| compound | symmetry | system | method | result | measured |
|---|---|---|---|---|---|
| Sc4Ir3Zn | I4/mmm | (101) surface | r²SCAN | vacuum work function 3.7 eV | - |
| AlCo₆Mn₅ (1 3 0) | Cmmm, #65 | - | r²SCAN | surface energy σ 2.2 J m⁻² | - |
| Tl3Cu3Ta2S8 | C2 | - | r²SCAN | bulk elastic modulus 19 GPa | - |
| Ca₇Cu₁₆PbS₁₆ | P3̄m1, #164 | - | r²SCANh | net magnetization 0.0 μB/atom | - |
| Co₂Mn | P3̄m1, #164 | - | r²SCAN | ΔEf 0.0 eV/atom | - |
| wurtzite MgTe | P63mc | - | HSE06 | theoretical lowest direct bandgap 3.38 eV | band gap = 3.49 eV (β, wurtzite, direct) |
| Bi₃InTe₆ | R3m, #160 | neutral missing Te atom (VTe) | r²SCAN+rVV10 | vacancy-induced Δμ_tot 0.00 μ_B | - |
| wurtzite-stannite copper cadmium germanium selenide | - | - | HSE06 | theoretical lowest direct bandgap 0.98 eV; theoretical band gap including spin-orbit coupling 0.92 eV | band gap = 1.2 eV (orthorhombic), band gap = 1.2 eV (wurtz-stannite, 300 K, direct) |
| Co19Si8B4 | C2 | (111) surface | RPBE | ΔE_H (RPBE) -0.47 eV; ΔE_S (RPBE) -1.94 eV; ΔE_H* − ΔE_S* (RPBE) 1.47 eV | - |
| C₂Ta₂Zr (0 1 1) | Immm, #71 | - | r²SCAN | vacuum work function 3.9 eV | - |
| B₂KNbO₆ | Pmn2₁, #31 | - | r²SCAN | single-particle level of the hole polaron measured from the VBM 2.67 eV; self-trapping energy for holes 0.954 eV | - |
| BaCuTe₃Y (0 0 1) | Cmcm, #63 | - | r²SCAN+rVV10 | surface energy σ 0.6 J m⁻² | - |
| CNZr₆ | P3̄1c, #163 | - | LDA | bulk elastic modulus 140 GPa | - |
| Li₄S₄Ti | I4̄2m, #121 | - | r²SCAN | net magnetization 0.0 μB/atom | - |
| ilmenite silver antimonate | R3̄, #148 | - | optB86b-vdW | net magnetization 0.0 μB/atom | - |
| ordered GeTe₀.₅Se₀.₅ | R3̄m, #166 | - | HSE06 | theoretical bandgap 0.5 eV | - |
| ScO | Fm-3m | (111) surface | r²SCAN | surface energy σ 1.1 J m⁻² | - |
| Cu2HgSiSeS3 | Cm | - | HSE06 | formation energy E_f of the most favorable swap defect between two different elements 0.35 eV | - |
| Hf₃Mg (2 2 1) | Pm3̄m, #221 | - | r²SCAN | surface energy σ 1.9 J m⁻² | - |
| MgO₃V | Cmcm, #63 | - | r²SCAN+U | surface oxygen vacancy formation energy 5.33 eV | - |
| ordered Ta₀.₅Nb₀.₅O₂ (1 2 1) | I4₁/a, #88 | - | r²SCAN | surface energy σ 1.4 J m⁻² | - |
| CaMg₁₅S₈Te₈ | C2, #5 | - | HSEsol | theoretical band gap including spin-orbit coupling 3.16 eV; crystallographic density Dx 3.17 g/cc; decomposition energy ΔEd (compound minus competing phases) 82 meV atom⁻¹ | - |
| Er₂InTe | R3̄m, #166 | - | r²SCAN | bulk elastic modulus 61 GPa | - |
| SrAs2O4 | C2/m | - | r²SCAN+rVV10 | crystallographic density Dx 4.20 g/cc; decomposition energy ΔEd (compound minus competing phases) 60 meV atom⁻¹; E_coh 4.70 eV/atom | - |
| hcp titanium | - | dilute Ge impurity | r²SCAN | enthalpy of solution of Ge substituting for Ti -1.42 eV; heat of solution of germanium on the titanium sublattice at the solubility limit 0.59 eV; relaxation volume of Ge on the Ti site -5.1 Å3; binding energy E_bind of the Ge–vacancy pair (Ge on the Ti sublattice) 0.21 eV | - |
| Y4ZrSi3 | P-31m | - | r²SCAN | shear modulus 56 GPa; Young's modulus E 136 GPa | - |
| LiSi2N3 | Cmc21 | - | r²SCAN+rVV10 | theoretical bandgap 5.7 eV | band gap = 6.4 eV (powder) |
| κ-AlCCo₃ | - | - | r²SCAN | crystallographic density Dx 6.97 g/cc; decomposition energy ΔEd (compound minus competing phases) 112 meV atom⁻¹; E_coh 5.18 eV/atom; total density of states (TDOS) at EF 0.35 per eV per atom | - |
| GaO₃Si | P2₁, #4 | - | r²SCAN+rVV10 | ΔEf -2.4 eV/atom | - |
| Cu₂HgSe₂SiTe₂ | C2, #5 | - | r²SCAN+rVV10 | bulk elastic modulus 63 GPa | - |
| B₄Co₃Ru₃Y₂ | P2/m, #10 | - | r²SCAN | crystallographic density Dx 8.08 g/cc; decomposition energy ΔEd (compound minus competing phases) 36 meV atom⁻¹; E_coh 5.96 eV/atom; total density of states (TDOS) at EF 0.45 per eV per atom | - |
| calcium sulfide (CaS) | F4̄3m, #216 | - | TDDFT on the F centre (PBE0, in an embedded cluster) | mean F-band absorption energy E_abs from time-dependent DFT 2.40 eV; TDDFT transition energy of the lowest F-center sub-band 2.40 eV; F-center band splitting (TDDFT) 0.00 eV | - |